First-principles data

When the (10-11) facet of In2Ta3Se6 (space group R32) (d_slab = 15.1 Å) is calculated with HSE06, the computed band gap is 0.00 eV. We ran r2SCAN on ordered Mg0.5Cd0.5Se0.625Te0.375 (space group Pm) and found that its lattice constant a is 7.603 Å, its lattice constant b is 4.404 Å and its lattice constant c is 14.34 Å. We ran r2SCAN on a two-dimensional structure of VZr2S4Te2 (remark: doubtful) and found that its work function is 5.76 eV. When the (100) facet of GaPt3Fe (space group C2/c) (d_slab = 6.5 Å) is calculated with HISS, the work function is 5.06 eV. We ran HSE06 on the (010) facet of SnCdTlKTe4 (space group I222) (d_slab = 8.4 Å) and found that its ionization potential is 6.02 eV. We ran r²SCAN-L on HfMgSb (space group P4/nmm) and found that its density of states within about 0.2 eV of the Fermi level is 0.291 states/eV per atom. We ran HSE06 on Ge_P (site 2 of 2) in Al6GaP4As3 (space group Imm2) (1 out of 8) (remark: doubtful) and found that its net spin moment of the cell is 0.500 μB and its largest spin moment on one atom is 0.103 μB. We ran TM on the (100) facet of TiHf2N3 (space group P21/m) (d_slab = 5.4 Å) and found that its density of states within about 0.2 eV of the Fermi level is 0.416 states/eV per atom. When the (001) facet of Cu8Co (space group I4/mmm) (d_slab = 3.6 Å) is calculated with PBEsol, the work function is 4.79 eV. When the (110) facet of Ru2TiSi (space group Fm-3m) (d_slab = 18.9 Å) is calculated with r2SCAN, the mean distance to the nearest neighbour is 2.551 Å, the distance between the film's outermost nuclei is 16.96 Å and the shortest distance between two atoms is 2.467 Å. We ran HSE06 on Ni3Pt2Ir2 (space group C2/m) and found that its magnetic moment is 0.67 μB/atom. When BiAu2In (space group Pmmn) is calculated with r2SCAN, the lattice constant a is 4.405 Å, the lattice constant b is 5.556 Å and the lattice constant c is 7.860 Å. When La substituting for Ti in delta′-Ti2N (space group I41/amd) (1 in 20) is calculated with HSE06, the density of states within about 0.4 eV of the Fermi level is 0.350 states/eV per atom. When Cu2Ba3Si4 (space group C2/m) is calculated with r²SCAN+SOC, the formation energy is -0.42 eV/atom. We ran PBEsol on Ga4InZn3Ca2 (space group C222) and found that its density of states within about 0.4 eV of the Fermi level is 0.304 states/eV per atom. When the (110) facet of Sc6As2S (space group C2/m) (d_slab = 10.6 Å) is calculated with r2SCAN, the mean distance to the nearest neighbour is 2.621 Å, the distance between the film's outermost nuclei is 9.495 Å and the shortest distance between two atoms is 2.473 Å. We ran r2SCAN on a two-dimensional structure of NbSe5 (space group Cmcm) (2 monolayers) and found that its density of states within about 0.2 eV of the Fermi level is 0.298 states/eV per atom. When the (010) facet of Hg2MgSe3 (space group Imm2) (d_slab = 12.9 Å) is calculated with HSEsol, the ionization potential is 6.29 eV. We ran r2SCAN on MgK2C2O6 (space group R-3m) and found that its lattice constant a is 5.154 Å and its lattice constant c is 17.18 Å. In experiments on it, a = 5.154, c = 17.288 Å (single crystal, synchrotron single-crystal XRD). When Cr2TiS6 (space group C2/m) is calculated with HSE06, the computed band gap is 0.00 eV. When the (101) facet of Ga2Co4Mn2C (space group I4/mmm) (d_slab = 12.6 Å) is calculated with HSE06 (remark: doubtful), the work function is 4.49 eV. When the (111) facet of Al2Ir6B (space group Fm-3m) (d_slab = 9.1 Å) is calculated with HSE06 (remark: doubtful: it includes the strain energy of another functional's geometry), the surface energy is 2.56 J/m2. We ran HSE06 on the (100) facet of AlPd2LaMg (space group P4/nmm) (d_slab = 6.4 Å) (remark: doubtful: it includes the strain energy of another functional's geometry) and found that its surface energy is 1.08 J/m2. When the (10-10) facet of Al4NiRh2Ir (space group R-3m) (d_slab = 4.8 Å) is calculated with r2SCAN, the work function is 4.72 eV. We ran LDA on K4Ag2SbBi (space group Amm2) and found that its formation energy is -0.37 eV/atom. When Nb3Hf2VGeSi2 (space group Amm2) is calculated with PBEsol, the volume is 16.6 Å³/atom. We ran r2SCAN on Zn_Pd in Pd2B (space group Pnnm) (1 out of 16) and found that its substitution energy is 1.11 eV. We ran optB88-vdW on Sc_Y (8-fold site) in Y5Ge3 (space group P63/mcm) (1 out of 20) (remark: doubtful: it includes the strain energy of another functional's geometry) and found that its substitution energy is 0.05 eV. We ran PBEsol on ordered Li2RhAl0.25Ga0.75 (space group P-43m) and found that its density of states within about 0.4 eV of the Fermi level is 0.320 states/eV per atom. When V_H^{0} in YC3O6H3 (space group R3m) (simulation box of 26 atoms) is calculated with PBEsol, the net spin moment of the cell is 1 μB and the largest spin moment on one atom is 0.218 μB. When vanadium incorporated on the titanium sublattice in Ti2Zr3Sb3 (space group P63/mcm) (1 out of 8) is calculated with r2SCAN, the lattice constant a is 8.275 Å, the lattice constant c is 5.571 Å, the mean distance from the doped site to its 8 nearest neighbours is 2.845 Å and the change in volume per atom is -0.547 %. When Sn2PbCs2Te4 (space group C2/m) is calculated with HSE06, the volume is 40.9 Å³/atom.